When CsDyCdSe3 (Cmcm) is measured, the band gap is 2.51 eV (single crystal, (001) face). CsDyCdSe3 (Cmcm, no. 63) (structure relaxed with r2SCAN+rVV10) was studied in G0W0@PBE (remark: 4f levels left out), where its theoretical minimum direct energy gap equals 3.42 eV.
In the lab, Bi2Se3 (R-3m) shows a band gap of 0.3 eV (rhombohedral, single crystal). Within RPBE, rhombohedral Bi2Se3 (remark: it relaxed far from the starting structure) is found to have a theoretical E_gap of 0.88 eV.
Measurements on MgI2 (P-3m1) find a volume of 34.18 Å³/atom (150 K, diffraction). CdI2-type MgI2 was studied in HSEsol, where its V/N equals 34.9 Å3/atom.
Within DFT (r2SCAN), Hf3Si2 (P4/mbm) is found to have a V/N of 17.9 Å3/atom.
Measurements on NiCr2O4 (I41/amd) find a bulk modulus of 183 GPa (powder, 300 K, synchrotron XRD in helium-loaded diamond-anvil cell). spinel NiCr2O4 (Fd-3m, no. 227) was studied in DFT (r2SCAN), where its compression modulus equals 191 GPa.
When LiCl (Fm-3m) is measured, the C44 is 24.6 GPa (NaCl structure, single crystal, 298 K, adiabatic, ultrasonic). Within DFT (r2SCAN), rock salt LiCl is found to have an elastic constant C33 of 63.3 GPa, an elastic constant C44 of 27.0 GPa and an elastic constant C66 of 27.0 GPa.
Experiment gives ZrC (Fm-3m) a longitudinal speed of sound of 8.24 km/s (298 K) and a Debye temperature of 587 K (diffraction). rock salt ZrC was studied in rVV10, where its sound velocity, longitudinal equals 8.13 km/s, its transverse sound velocity equals 4.94 km/s and its Debye temperature θD equals 686 K.
Measurements on MgS (Fm-3m) find a formation enthalpy of -84.39 kcal/mol (298 K). niningerite (MgS) was studied in DFT-PBE, where its heat of formation equals -1.44 eV atom⁻¹.
Within DFT (LDA), PbCuAsS3 (Pmn2_1, no. 31) is found to have a heat of formation of -0.33 eV atom⁻¹.
Measurements on Pb2VO2(SeO3)2Cl (P21) find a = 8.333, b = 5.317, c = 10.71 Å (single crystal, 293 K, single-crystal X-ray diffraction, on the paper's own axes). Pb2VO2(SeO3)2Cl (P2_1, no. 4) was studied in HSE06+D3, where its unit cell dimension a equals 8.266 angstrom, its b-axis lattice constant equals 5.260 angstrom, its lattice constant c equals 10.628 angstrom and its lattice parameter β equals 111.67 deg.
Within r2SCANh, EuPd2Si2 (I4/mmm) is found to have a heat of formation of -0.85 eV atom⁻¹.
Ag2Nb(S2)(P2S6) (Pnma, no. 62) was studied in DFT (LDA) (remark: it relaxed far from the starting structure), where its theoretical E_gap equals 1.32 eV.
In the lab, Bi2WO6 (Pca21) shows a formation enthalpy of -1441 kJ/mol (oxide-melt solution calorimetry). Within r2SCAN, corrected for spin-orbit coupling, Bi2WO6 (Pca2_1, no. 29) is found to have a heat of formation of -1.73 eV atom⁻¹.
When ZnO (P63mc) is measured, a = 3.25, c = 5.213 Å (wurtzite, 298 K). wurtzite ZnO was studied in BEEF-vdW, where its unit cell dimension a equals 3.294 angstrom and its lattice constant c equals 5.329 angstrom.
Within r2SCAN+D4, SmScO3 (Pnma) is found to have an elastic constant C33 of 301 GPa, an elastic constant C44 of 89.7 GPa and an elastic constant C66 of 110 GPa.
Experimentally, MoOCl2 (C2/m) has a = 12.721, b = 3.755, c = 6.524 Å (monoclinic NbOCl2-type layered, on the paper's own axes). Within r2SCAN+D4, MoOCl2 (C2/m) is found to have a unit cell dimension a of 13.010 angstrom, a b-axis lattice constant of 3.757 angstrom, a lattice constant c of 6.527 angstrom and a lattice parameter β of 105.42 deg.
As measured, BeTe (F-43m) has an electronic permittivity of 7 (zinc blende, 298 K, infrared reflection). B3 BeTe was studied in r2SCAN0, where its optical permittivity ε_opt equals 6.49.
Cs2W3O9(TeO3) (P63) was studied in BLYP (remark: of the electrons alone, at long wavelengths), where its n equals 2.03 and its refractive index anisotropy (Δn) equals 0.205.
Experimentally, K3B6O10Br (R3m) has a volume of 13.08 Å³/atom (293 K, diffraction). Within vdW-DF3-opt2, K3B6O10Br (R3m) is found to have a V/N of 13.0 Å3/atom.
When PbWO4 (I41/a) is measured, the bulk modulus is 64 GPa (scheelite type, high-pressure unit-cell compression). Within AFQMC, under hydrostatic pressure, scheelite-type PbWO4 (I41/a) (on the r2SCAN structure) (remark: in a supercell of 12 atoms, carried to the infinite crystal by the RPA) is found to have a compression modulus of 73 GPa.
Within DFT-PBEsol, BaCuSeF (P4/nmm, no. 129) is found to have a heat of formation of -2.05 eV atom⁻¹.
In the lab, SrHfO3 (Pnma) shows a formation enthalpy of -1784 kJ/mol (298 K, Kubaschewski's thermochemical tables). Within r2SCANh, orthorhombic SrHfO3 (Pnma, no. 62) is found to have a heat of formation of -3.67 eV atom⁻¹.
MnI2 (P-3m1, no. 164) was studied in hybrid DFT (HSE06), where its V/N equals 38.3 Å3/atom.
As measured, ScRh3 (Pm-3m) has a volume of 14.81 Å³/atom (diffraction). Within AM05, L12 ScRh3 is found to have a V/N of 14.4 Å3/atom.